Simulation summary

C2H6Hg [#14] (at 0.5 gigapascals) was studied in PBEsol+D3(BJ), where its cell volume per atom equals 9.2 Å3/atom. TiIn2RbCl6 [#146] ((0001) plane strained biaxially by +1.5%) was studied in DFT (PBEsol), where its cell volume per atom equals 30.3 Å3/atom. Within r²SCAN+SOC, Y2Ti6N [#164] is found to have a cell volume per atom of 18.9 Å3/atom. Within r²SCAN+rVV10, Mo2CrC2 [#166] is found to have a computed energy band gap of 0.00 eV. Within hybrid DFT (HSE06), NbTaSrBa3O9 [#156] ((0001) plane strained biaxially by +3%) is found to have a computed energy band gap of 4.42 eV. Pt7Co [#139] was studied in DFT (r2SCAN), where its DOS within ~0.2 eV of E_F equals 1.115 states/eV per atom, its degree of spin polarisation around E_F equals -17.39 % and its largest on-site spin moment equals 2.295 Bohr magnetons. AlCu4 [#198] ((001) plane strained biaxially by +2%) was studied in PET-OMat-S (machine-learned potential), where its total energy per atom referenced to zero strain equals 4.272 meV atom⁻¹ and its avg. in-plane stress (+ = tension) equals 2.701 GPa. bismuth triselenide (Bi2Se3) [#12] (at 1 gigapascals) was studied in vdW-DF2, where its cell volume per atom equals 32.0 Å3/atom. Measurements on Bi2Se3 (R-3m) at ambient pressure find a volume of 28.38 Å³/atom (diffraction). monoclinic Cu2SiS3 was studied in EV93, where its computed min. direct gap equals 1.570 eV. In experiments on it, the band gap is 2.56 eV (powder). Within MACE-MPA-0 (machine-learned potential), Mg3Sc2Co2 [C2/m] is found to have a Hill-averaged shear modulus G_H of 21.41 GPa, a Hill Young's modulus E_H of 57.20 GPa, a Poisson's ratio (Voigt–Reuss–Hill average) of 0.336, a longitudinal sound velocity v_l (polycrystalline) of 4.949 km s⁻¹, a speed of sound (shear waves, polycrystal) of 2.459 km s⁻¹ and a Debye temperature from elastic constants of 308.9 K. Within MS-PBEl, GaPt4Y4 [#12] is found to have a DOS within ~0.2 eV of E_F of 0.638 states/eV per atom. Within OFR2, Ti8CoIr [P21/m] (+1.5% shear strain between [001] and [100]) is found to have a DOS within ~0.4 eV of E_F of 1.264 states/eV per atom. Within TPSS, Zr2Mn [I4/mmm] is found to have a computed energy band gap of 0.00 eV. Within DFT (r2SCAN), AuGdGe [#194] is found to have a DOS within ~0.2 eV of E_F of 0.303 states/eV per atom, a degree of spin polarisation around E_F of 71.31 % and a largest on-site spin moment of 6.807 Bohr magnetons. MgCaRb2Sb2 [#107] was studied in DFT (r2SCAN), where its ΔH_f equals -0.85 eV/atom. Within DFT (PBEsol), K3TaSeTe3 [R3m] (+1% uniaxial strain along [0001], other dimensions held) is found to have an electron effective mass of 0.94 m_e.